Simulation summary

orthorhombic HfAu2BaS4 [I222, No. 23], using the BaAu2HfSe4 cell parameters; B1WC; calculated min. direct gap: 2.941 eV
orthorhombic Al3GaP4 [Pmm2, No. 25], under biaxial strain of -1.5% in the (100) plane; DD-RSH-CAM; calculated E_g: 2.13 eV
Al4Ru2CoCu [Amm2], on the lattice of Ti4Ru2CoCu; DFT (PBEsol); net magnetization: 0.02 Bohr magnetons per atom
chalcopyrite silver gallium ditelluride, under biaxial strain of +1.5% in the (001) plane; HSE06 hybrid DFT; cell volume per atom: 31.2 Å^3/atom [experiment: unstrained AgGaTe2 (I-42d): volume = 29.51 Å³/atom (diffraction)]
MnIrCoAl [P4/nmm]; r²SCAN+SOC; density of states within about 0.2 eV of the Fermi energy: 0.626 states/eV per atom; largest local spin magnetic moment μ_spin: 3.348 Bohr magnetons; magnitude of the largest atomic orbital magnetic moment: 0.032 Bohr magnetons
trigonal Co6RhIr3 [P3m1, No. 156]; DFT (PBEsol); net magnetization: 1.01 Bohr magnetons per atom
orthorhombic NiTiSi2 [Cmcm, No. 63]; HSE06 hybrid DFT; calculated E_g: 0.00 eV
triclinic C16H20S2 [P-1, No. 2]; HSE06+D3(BJ) (remark: doubtful: the cell isn't fully relaxed); calculated min. direct gap: 3.394 eV; directionally averaged hole effective mass (harmonic mean): 3.262 m_0
Cd2YPt [Cmcm]; r²SCAN+SOC; heat of formation: -0.70 eV atom⁻¹
orthorhombic MnCdSSe [Pmm2, No. 25]; DFT (PBEsol); density ρ: 4.709 g cm⁻³; mean nearest-neighbour (NN) spacing: 2.491 Å; a: 4.139 Å; lattice parameter b: 4.142 Å; cell length c: 11.46 Å; avg. NN distance at the Mn site (4 neighbors): 2.439 Å
hexagonal TiHfAsSb [P6_3mc, No. 186]; HSE06 hybrid DFT; density of states within about 0.2 eV of the Fermi energy: 0.271 states/eV per atom; G_H: 57.05 GPa; VRH-averaged elastic modulus E: 143.1 GPa; C11: 140.0 GPa; C12: 49.53 GPa; C13: 86.43 GPa
trigonal CrMo2NbN4 [P3m1, No. 156], ordered P3m1 structure with 14% unlike-atom pairs; SevenNet-0 (machine-learned potential); total energy with respect to the P3m1 configuration with 9% unlike-atom pairs: -18.91 meV/atom